Within HISS+SOC, TlAl2Mn3Ti6 (space group Cmmm) (same cell size and shape as Ti6Mn3TlIn2) is found to have a DOS near EF (about ±0.4 eV) of 0.327 states/eV per atom.
WCaO4 (space group I4_1/a) (uniaxial strain ∥ [001]: +3%) was studied in DFT-PBEsol, where its E(ε) − E(0) equals 3.612 meV per atom and its tension-positive uniaxial stress equals 2.940 GPa.
Li2CdI4 (space group P-42m) (+1.2% biaxial strain in the (001) plane) was studied in r²SCAN+D3(BJ)-ATM, where its calculated bandgap energy equals 3.07 eV.
Within DFT (LDA), GaAg2BO4 (space group I-4) is found to have a calculated bandgap energy of 0.43 eV.
Within vdW-DF3-opt2, BiIn2LiI6 (space group R3) (remark: doubtful) is found to have an electron effective mass of 1.93 m_0.
Within DFT-PBEsol, orthorhombic perovskite InBiO3 (space group Pna2_1) (biaxial ε∥ = +1.2%, (001) plane) (remark: without LO-TO splitting) is found to have a maximum zone-center phonon frequency (no LO-TO splitting) of 559 cm^-1.
Zr3Si4C7 (space group R3m) was studied in SevenNet-0 (machine-learned potential), where its bulk modulus B0 equals 187 GPa.
CrTa4 (space group I4/m) was studied in DFT-PBEsol, where its lowest optical-branch frequency at the BZ center (negative for an imaginary mode) equals 110.8 cm^-1.
Within MACE-MPA-0 (machine-learned potential), AgRhWV (space group Pmmm) (remark: doubtful: it relaxed to a cell whose proportions differ from the given one's by over 8%) is found to have a V/N of 15.0 Å³ per atom.
Within hybrid DFT (HSE06), ordered Mg0.25Cd0.75 (space group I4/mmm) (same cell size and shape as MgAg3) is found to have a calculated bandgap energy of 0.00 eV. In experiments on unstrained Mg0.25Cd0.75 (DO_19, P63/mmc), the band gap is 0 eV (a metal, no gap).
SnMgS3 (space group R-3) was studied in r²SCAN+D3(BJ) (remark: without LO-TO splitting), where its maximum zone-center phonon frequency (no LO-TO splitting) equals 362 cm^-1.
InPd2Sr (space group P6_3/mmc) (uniaxial strain ∥ [11-20]: -1%) was studied in DFT-PBEsol, where its lowest optical-branch frequency at the BZ center (negative for an imaginary mode) equals 38.36 cm^-1.
AgLiTi4 (space group P4/mmm) was studied in BEEF-vdW, where its V/N equals 17.9 Å³ per atom.
Within DFT-PBEsol, HgPb3STe3 (space group R3m) is found to have a V/N of 29.7 Å³ per atom.
ordered Mg0.4Zn0.6Te (space group I-4m2) (uniaxial strain ∥ [110]: -0.75%) was studied in hybrid DFT (HSE06), where its calculated bandgap energy equals 2.46 eV.
γ-InSe (shear strain of +1.12% between the [1-100] and [11-20] directions) was studied in HSE06+D3 (remark: without LO-TO splitting), where its maximum zone-center phonon frequency (no LO-TO splitting) equals 230 cm^-1. Experimentally, unstrained InSe (gamma (layered), R3m) has a highest zone-centre phonon of 227 cm⁻¹ (Raman).
CsH2SI (space group Pmma) was studied in DFT-PBEsol, where its VRH shear modulus G equals 3.09 GPa, its E_Hill equals 7.96 GPa, its Poisson's ratio (Voigt–Reuss–Hill average) equals 0.287, its vL (polycrystal) equals 1.863 km s⁻¹ and its transverse wave speed cT in a polycrystalline solid equals 1.019 km s⁻¹.
Cu4Zr6TiSc (space group I4mm) (biaxial ε∥ = +2.4%, (001) plane) was studied in DFT-PBEsol (remark: without LO-TO splitting), where its maximum zone-center phonon frequency (no LO-TO splitting) equals 246 cm^-1.
Al8Si (space group I4/mmm) was studied in PET-MAD-S 1.6 (machine-learned potential), where its lowest optical-branch frequency at the BZ center (negative for an imaginary mode) equals 105.1 cm^-1.
Pd2Ta (space group Immm) (biaxial ε∥ = +1.2%, (001) plane) was studied in optPBE-vdW (remark: without LO-TO splitting), where its maximum zone-center phonon frequency (no LO-TO splitting) equals 198 cm^-1.
Sb2SnSe5 (space group P1) was studied in rev-vdW-DF2, where its calculated lowest direct bandgap equals 1.360 eV.
SnPb2MgSe2S2 (space group P2/m) was studied in BLYP (remark: doubtful), where its electron effective mass equals 0.17 m_0.
Within DFT-PBEsol, Al3NiCoRu (space group P4mm) (+2% (001) biaxial strain, out-of-plane dimension fixed) is found to have an electrical resistivity at 300 K of 11.0 μΩ cm.
Within SOGGA11, Cu2Hg2CdTe5 (space group R3m) is found to have a V/N of 32.3 Å³ per atom.
Within SCAN+rVV10, Pt (space group Fm-3m) (uniaxial strain ∥ [111]: +2%) is found to have a (ρλ)_ab of 3.372 10⁻¹⁶ Ω m², a ρλ figure of merit for c-axis transport of 3.838 10⁻¹⁶ Ω m², an E(ε) − E(0) of 1.972 meV per atom and a tension-positive uniaxial stress of 2.593 GPa.
Within DFT-PBEsol, Mg3BN3 (space group P4/mmm) is found to have a calculated lowest direct bandgap of 0.407 eV.
Within G0W0+BSE, rock-salt ZnO (space group Fm-3m) is found to have a refractive index at λ = 589 nm from the Bethe–Salpeter equation of 2.174. When ZnO (wurtzite, P63mc) is measured, the refractive index is 2.029 (one of two listed values).
CuIr5 (space group P4/mmm) was studied in DFT (LDA), where its DOS near EF (about ±0.2 eV) equals 0.893 states/eV per atom.
Ag2LaKI6 (space group R3) was studied in hybrid DFT (HSE06), where its calculated bandgap energy equals 2.90 eV.
Ni3Sn (space group P63/mmc) was studied in hybrid DFT (HSE06) (remark: without LO-TO splitting), where its maximum zone-center phonon frequency (no LO-TO splitting) equals 263 cm^-1.
IrAsS (space group Pca2_1) was studied in PET-OMAD-S (machine-learned potential), where its VRH shear modulus G equals 97.73 GPa, its E_Hill equals 245.5 GPa, its Poisson's ratio (Voigt–Reuss–Hill average) equals 0.256, its vL (polycrystal) equals 5.381 km s⁻¹, its transverse wave speed cT in a polycrystalline solid equals 3.082 km s⁻¹ and its ΘD (elastic) equals 403.8 K.
In4AgNi (space group P4/mmm) was studied in r²SCAN-L, where its V/N equals 22.2 Å³ per atom.